Simulation summary

AM05 gives RbPSe₆ [Pca2₁, orthorhombic] a lattice constant a of 12.270 Å, a lattice constant b of 7.012 Å and a lattice constant c of 11.479 Å. In experiments on it, a = 11.776, b = 6.858, c = 11.46 Å (293 K, diffraction, on the paper's own axes). HSE06+D3 predicts that rock-salt CaTe [Fm-3m] has a volume of 30.5 Å³ per atom. Experiment gives it a volume of 31.93 Å³/atom (diffraction). PBE0 gives OsSb2 [Pnnm] a calculated band gap of 1.47 eV. In experiments on it, the band gap is 0.21 eV (powder, 298 K, diffuse reflectance). revPBE predicts that Ba₂TiGe₂O₈ [Cmm2, orthorhombic] has an electronic permittivity of 3.40. vdW-DF3-opt2 predicts that Ba₂YInTe₅ [Cmc2₁, orthorhombic] has a volume of 35.7 Å³ per atom. In the lab, it shows a volume of 35.49 Å³/atom (153 K, diffraction). B3LYP gives Ni31Si12 [P321] a net magnetic moment of 0.00 μB per atom. AM05 gives BN [F-43m] a formation energy of -1.27 eV per atom. In experiments on it, the formation enthalpy is -266.8 kJ/mol (cubic (c-BN), 298 K, fluorine combustion calorimetry). r2SCAN+D4 predicts that ZnTe [F4̄3m, cubic] has a bulk modulus of 51 GPa. In the lab, it shows a bulk modulus of 50.9 GPa. PBEsol, harmonic, on the crystal relaxed again in that predicts that anatase TiO₂ [I4₁/amd, tetragonal] has a highest phonon at Γ with LO-TO splitting of 841 cm⁻¹. revPBE predicts that scheelite-type BaMoO4 [I41/a] has an isotropic shear modulus of 20.0 GPa, an isotropic Young's modulus of 52.7 GPa, an isotropic Poisson's ratio of 0.316, an elastic constant C11 of 77.5 GPa, an elastic constant C12 of 37.7 GPa and an elastic constant C13 of 33.4 GPa. HSE06 gives antimonselite (Sb₂Se₃) a lattice constant a of 12.605 Å, a lattice constant b of 3.975 Å and a lattice constant c of 11.766 Å. Experiment gives Sb2Se3 (Pnma) a = 11.68 Å (300 K, on the paper's own axes). HSEsol predicts that Li₂In₂SiSe₆ [Cc, monoclinic] has a calculated least direct gap of 2.43 eV. Measurements on Li2In2SiSe6 (Cc) find a band gap of 2.54 eV (powder). r2SCAN0 predicts that Zn₂In₂S₅ [R3m, rhombohedral] has a calculated least direct gap of 1.66 eV. As measured, it has a band gap of 2.65 eV (IIIa, 77 K, direct, E perpendicular to c, reflection). BEEF-vdW predicts that CaB₆ [Pm3̄m, cubic] has an isotropic shear modulus of 84.7 GPa, an isotropic Young's modulus of 213 GPa, an isotropic Poisson's ratio of 0.260, an elastic constant C11 of 430 GPa, an elastic constant C12 of 7.3 GPa and an elastic constant C13 of 7.3 GPa. Measurements on it find a Young's modulus of 452 GPa (CaB6 type). revPBE, Reuss's bound, as under hydrostatic pressure gives CaFeSi2O6 [C2/c] a bulk modulus of 84 GPa. When it is measured, the bulk modulus is 118 GPa (single crystal, single-crystal X-ray P-V data to 9.97 GPa). LAK predicts that pyrite-type OsS2 [Pa-3] has a calculated band gap of 0.47 eV. When OsS2 (Pa-3) is measured, the optical gap is 2.0 eV (300 K, direct). HSE06+D3 gives LaNi₁₂B₆ [Cmc2₁, orthorhombic] a lattice constant a of 9.389 Å, a lattice constant b of 7.258 Å and a lattice constant c of 10.858 Å. When LaNi12B6 (Cmc21) is measured, a = 9.598, b = 7.414, c = 11.075 Å (diffraction, on the paper's own axes). r2SCAN0 predicts that cubic perovskite KMnF₃ [Pm3̄m, cubic] has a bulk modulus of 74 GPa. Experiment gives it a bulk modulus of 64.89 GPa (perovskite, single crystal, 298 K, adiabatic, ultrasonic pulse). SCAN gives hcp Y a lattice constant a of 3.639 Å and a lattice constant c of 5.865 Å. When it is measured, a = 3.647, c = 5.731 Å (α). PBEsol predicts that In(OH)₃ [R3̄, rhombohedral] has a volume of 8.8 Å³ per atom. rVV10 gives Cs₃Sb₂Br₉ [P3̄m1, trigonal] a volume of 37.2 Å³ per atom. Measurements on Cs3Sb2Br9 (P-3m1) find a volume of 37.80 Å³/atom (diffraction). HSE06 gives SrGa2O4 [P21/c] a formation energy of -2.33 eV per atom. optB86b-vdW gives RbInS2 [C2/c] a volume of 29.6 Å³ per atom. In the lab, RbInS2 (C2/c) shows a volume of 29.33 Å³/atom (diffraction). r2SCAN+D4 gives alpha-ZrW₂O₈ a lattice constant a of 9.193 Å. In experiments on ZrW2O8 (P213), a = 9.158 Å (cubic).